CuFeS2 (#122)
functional: r²SCAN
theoretical minimum direct energy gap: 0.72 eV
lab value: CuFeS2 (I-42d): smallest direct gap 0.76 eV (film, spectroscopic ellipsometry)

In2(NO2)Cl5 (#38)
functional: rev-vdW-DF2
volumetric mass density: 3.21 g/cc